DFT results

We ran self-consistent phonons (a learned potential corrected by r2SCAN+rVV10, on DFT's structure as the potential relaxed it when warm) on Ta3 Te1 in C2/m (temperature: 1000) and found that its minimum static SCPH frequency in the supercell at 1000 K with a machine-learned potential corrected to r2SCAN is 20 cm^-1, its static ω of the softest cell-doubling phonon (T = 1000 K, SCPH, r²SCAN-corrected ML potential) is 22 cm^-1, its static SCPH frequency of the lowest zone-center optical mode at 1000 K using an r2SCAN-corrected MLIP is 27 cm^-1, its SCPH anharmonicity parameter σ at T = 1000 K with quantum nuclear motion, using an interatomic potential corrected to the r2SCAN level is 0.30, its volume at 1000 K from SCPH with an r2SCAN-corrected machine-learned potential is 22.20 Å^3/atom and its SCPH phonon free energy at 1000 K using a machine-learned potential corrected to r2SCAN is -465.0 meV atom⁻¹. We ran r²SCAN on Al3 Ga4 H4 K8 Mn1 O20 in P1 and found that its magnetization M is 0.00 μB per atom. We ran r²SCAN on the (11-20) face of Co4 Mn4 Ni1 in P-3m1 and found that its specific surface energy is 1.85 J/m2. When InVO3 in Ibca is calculated with r2SCAN+U, the formation energy from the elements is -2.19 eV per atom. We ran derived from r2SCAN and from the RPA on formation and cohesion (on r2SCAN's orbitals) on Cu2 I4 Zn1 in I-42m and found that its formation energy difference (RPA − DFT) is -0.10 eV per atom. We ran GGA-PBEsol on Mn3 Mo2 Si1 in P63/mmc (remark: the magnetic order is undecided) and found that its maximum local magnetic moment is 1.13 Bohr magnetons, its spontaneous magnetization is 0.58 T, its Fermi-level spin polarization magnitude is 40 % and its E(lowest non-FM order) − E(FM) is 2 meV per magnetic atom. When Ba2Sr2MnFeTaWO12 in Cc is calculated with HSE, the average altermagnetic spin splitting (HSE06) is 0.156 eV. We ran r²SCAN on B22 Ir2 Os3 V9 in P-6m2 and found that its formation energy from the elements is -0.61 eV per atom. When LaGaO2 in R-3m is calculated with r²SCAN, the formation energy from the elements is -2.70 eV per atom. We ran r²SCAN on Hf1 N5 Sr1 Y3 in P2/m and found that its formation energy from the elements is -1.80 eV per atom. We ran r2SCAN+rVV10 on Cr1 O7 Si1 Te1 in R-3m and found that its formation energy from the elements is -1.78 eV per atom. When As2 Pd3 S6 in P-3m1 is calculated with HSE06 with spin-orbit coupling, the difference between the direct and fundamental band gaps (HSE06+SOC) is 0.34 eV and the SOC-induced band gap narrowing (HSE06) is 0.00 eV. Measurements on CaTiO3 (Pnma) find a density of 4 g/cm³. We ran r²SCAN on CaTiO3 in R3c and found that its density is 3.98 g/cm^3, its energy above the lowest-energy combination of other phases is 10 meV atom⁻¹ and its cohesive energy of the solid is 6.50 eV per atom. We ran r2SCAN+U on Fe3 Ga1 In3 Mn1 O12 in P63/mmc and found that its bulk modulus is 190 GPa. We ran r2SCAN+U on Mn2F5 in P-1 and found that its V/N is 13.3 Å^3/atom. We ran r²SCAN on Mn1 O4 Ti1 in Pmn21 and found that its magnetization M is 0.00 μB per atom. When Ru1 Sc1 Sn2 in Pbam is calculated with r²SCAN, the formation energy from the elements is -0.48 eV per atom. When VSi2N4 in P63/mmc is calculated with r²SCAN, the V/N is 10.2 Å^3/atom. When Au1 O3 P1 in Pnna is calculated with r²SCAN, the magnetization M is 0.00 μB per atom. When Cu2 Ni1 O5 Zn1 in P1 is calculated with r2SCAN+U, the V/N is 10.9 Å^3/atom. We ran PBEsol+DMFT at 600 K with U = 7 eV and a fixed double counting, paramagnetic on Ni6Pd8In in Fmmm (u: 7.0, double counting: fixed, kelvin: 600) and found that its charge gap of the paramagnetic DMFT solution is 0.0 eV, its DMFT mass enhancement is 2.20, its Sommerfeld parameter γ per f.u. in dynamical mean-field theory (DMFT) is 195.3 mJ/(mol K²), its largest persistent on-site moment along one axis in the paramagnetic DMFT solution is 0.50 Bohr magnetons and its largest unscreened (instantaneous) local moment along one axis within DMFT is 1.07 Bohr magnetons. We ran r2SCAN+rVV10 on Bi2 Sb1 Te6 Y1 in Pm and found that its formation energy from the elements is -0.57 eV per atom. When K1 Sb1 Se1 Te1 in P21/m is calculated with G₀W₀@r2SCAN (with r2SCAN's spin-orbit coupling added), the calculated G0W0+SOC direct band gap is 0.59 eV and the calculated minimum direct gap minus fundamental gap from G0W0 with spin-orbit coupling is 0.01 eV. We ran r2SCANh on Cu1 Ga1 O5 V1 in Pnma and found that its magnetization M is 0.00 μB per atom. When La3 Nb1 S5 in Cm is calculated with r2SCAN+rVV10, the calculated energy band gap is 0.00 eV. We ran r2SCAN+U on Ba1 Mn1 Na2 O8 P2 in P-3m1 and found that its formation energy from the elements is -2.71 eV per atom. We ran r2SCAN+rVV10 on Ga2 Te1 in C2/m and found that its formation energy from the elements is -0.25 eV per atom. When the (01-11) face of Al1 Au4 Sc2 Zn1 in P-3m1 is calculated with r²SCAN, the specific surface energy is 1.48 J/m2. Measurements on H2 Sr1 (Pnma) find a volume of 14.93 Å³/atom (293 K, diffraction). When H2 Sr1 in Fm-3m is calculated with r²SCAN, the V/N is 16.8 Å^3/atom. When LiBeBi in P63mc is calculated with r2SCAN+rVV10, the formation energy from the elements is -0.13 eV per atom. Experimentally, La2 O3 (Ia-3) has a volume of 18.62 Å³/atom (diffraction). When La2 O3 in P42/mcm (nonmagnetic calculation) is calculated with r²SCAN, the V/N is 19.4 Å^3/atom. We ran r2SCAN+rVV10 on BiSc3O6 in Pcca and found that its magnetization M is 0.00 μB per atom.